First-principles data

Task: estimate the SCAN result for La2BiSb [P4/mmm].
Answer: calculated Eg 0.0 eV

Task: estimate the HSE06@PBE result for AgInTe2 [I-42d].
Answer: calculated Eg 0.9 eV
Measurements on it find a band gap of 0.95 eV (chalcopyrite, thermal gap at 0 K).

Task: estimate the LDA result for ordered In0.5Al0.5N [R-3m] (+2% (0001) biaxial strain, out-of-plane dimension fixed).
Answer: calculated Eg 1.5 eV
Experimentally, In0.5Al0.5N (alloy, wurtzite, P63mc) has an optical gap of 2.56 eV (film, sputtered on sapphire, degenerate n-type 10^20-10^21 cm-3, Burstein-Moss shifted).

Q: What does r2SCAN+rVV10 give for CuNi2Si [Fm-3m]?
A: The calculated Eg is 0.0 eV.

Task: estimate the PBEsol result for CuInSe2 [I-42d] (on the lattice of CuInS2) (remark: doubtful: the gap is so narrow that the bands may be crossed or inverted).
Answer: calculated Eg 0.0 eV
Experiment gives unstrained CuInSe2 (chalcopyrite, I-42d) a band gap of 1.02 eV (300 K).

Q: What does GW (G0W0 from LDA) give for rock-salt CaS [Fm-3m] (under biaxial strain of +0.8% in the (111) plane)?
A: The calculated Eg is 4.1 eV.
Experiment gives unstrained CaS (NaCl structure, Fm-3m) a band gap of 4.43 eV (2 K, indirect, X-Gamma).

Task: estimate the HSE03 result for HfNiGe [F-43m] (under biaxial strain of -2.4% in the (001) plane).
Answer: calculated Eg 0.5 eV

Task: estimate the GW (G0W0 from PBE) result for cubic ZnSe (at p = 1 GPa).
Answer: calculated Eg 2.2 eV
Measurements on ZnSe (cubic, F-43m) at ambient pressure find a band gap of 2.67 eV (300 K).

Task: estimate the AM05 result for rutile SnO2 [P4_2/mnm] (+3% (001) biaxial strain, out-of-plane dimension fixed).
Answer: calculated Eg 0.5 eV
As measured, unstrained SnO2 (rutile, P42/mnm) has a band gap of 3.54 eV (298 K, direct).

Q: What does GW (G0W0 from PBE) give for zinc-blende GaP [F-43m] (-2.25% biaxial strain in the (001) plane, other dimensions held)?
A: The calculated Eg is 1.9 eV.
Experimentally, unstrained GaP (zinc blende, F-43m) has a band gap of 2.26 eV (indirect).

Q: What does r2SCAN give for TiP2 [P6/mmm]?
A: The calculated Eg is 0.0 eV.

Task: estimate the revPBE result for AlH3 [R-3c] (-0.75% biaxial strain in the (0001) plane).
Answer: calculated Eg 2.7 eV
Measurements on unstrained AlH3 (R-3c) find an optical gap of 3.72 eV (powder, UV-vis diffuse reflectance absorption edge).

Q: What does PBEsol give for HfTiCN [P4/mmm]?
A: The calculated Eg is 0.0 eV.

Task: estimate the PBE result for NiAgRu2 [P4/mmm].
Answer: calculated Eg 0.0 eV

Q: What does LDA give for half-Heusler LiGaSi (lattice fixed to that of LiAlSi) (remark: doubtful: the gap is so narrow that the bands may be crossed or inverted)?
A: The calculated Eg is 0.1 eV.

Q: What does PBE give for Mg3Sb2 [P-3m1] (at 2 GPa) (remark: doubtful: the gap is so narrow that the bands may be crossed or inverted)?
A: The calculated Eg is 0.1 eV.
As measured, Mg3Sb2 (P-3m1) at ambient pressure has a band gap of 0.82 eV (0 K).

Q: What does HSE06 give for alpha-B6O?
A: The calculated Eg is 2.8 eV.

Q: What does r2SCAN give for ordered Nb0.5Ta0.5C [P4/nmm]?
A: The calculated Eg is 0.0 eV.

Task: estimate the PBEsol0 result for GaBP2 [P-4m2] (at 4.5 GPa).
Answer: calculated Eg 1.5 eV

Task: estimate the PBEsol result for ordered In0.5Al0.5P [P3m1].
Answer: calculated Eg 1.4 eV
In experiments on In0.5Al0.5P (alloy, F-43m), the smallest direct gap is 2.61 eV (film, 6e+17 carriers per cm³, p-type cladding layer in laser structure, photoreflectance).

Q: What does BLYP give for NbV [Pm-3m]?
A: The calculated Eg is 0.0 eV.

Q: What does HSE06+D3(BJ) give for SrMg2N2 [P-3m1] (+1.6% (0001) biaxial strain, out-of-plane dimension fixed)?
A: The calculated Eg is 2.8 eV.

Task: estimate the PBE0 result for ordered ZnSe0.5Te0.5 [P-4m2] (+3% uniaxial deformation along [001], cell otherwise fixed).
Answer: calculated Eg 2.3 eV
Experimentally, unstrained ZnSe0.5Te0.5 (alloy, F-43m) has a band gap of 2.12 eV.

Task: estimate the r2SCAN result for ZrNbC2 [P-3m1].
Answer: calculated Eg 0.0 eV

Task: estimate the PBE0 result for ordered CdTe0.5S0.5 [P-4m2].
Answer: calculated Eg 2.0 eV

Q: What does HSE06@PBE give for BN [F-43m] (under biaxial strain of +1% in the (111) plane)?
A: The calculated Eg is 5.8 eV.
Experimentally, unstrained BN (cubic, F-43m) has a band gap of 6.0 eV.

Q: What does LDA give for BaCd2P2 [P-3m1]?
A: The calculated Eg is 0.7 eV.
Measurements on it find a band gap of 1.46 eV (powder, photoluminescence).

Task: estimate the GW (G0W0 from PBE) result for ZrPdSn [F-43m].
Answer: calculated Eg 0.7 eV

Task: estimate the GW (G0W0 from PBE) result for Li2CuSb [F-43m] (-2% uniaxial strain along [111]).
Answer: calculated Eg 0.6 eV

Q: What does SCAN give for ordered Ga0.25Al0.75N [R-3m]?
A: The calculated Eg is 3.7 eV.
When Ga0.25Al0.75N (alloy, wurtzite, P63mc) is measured, the band gap is 5.25 eV (film, 300 K, deep-UV photoluminescence).

Q: What does PBEsol give for zinc-blende ZnS (+1.5% uniaxial deformation along [111], cell otherwise fixed)?
A: The calculated Eg is 2.0 eV.
In experiments on unstrained ZnS (zincblende, F-43m), the band gap is 3.66 eV (300 K, direct).

Task: estimate the PBE result for 3R-CaSi2 [R-3m] (+2.4% uniaxial deformation along [1-100], cell otherwise fixed).
Answer: calculated Eg 0.0 eV
When unstrained CaSi2 (3-layer polytype, R-3m) is measured, the band gap is 0 eV (metallic, no gap).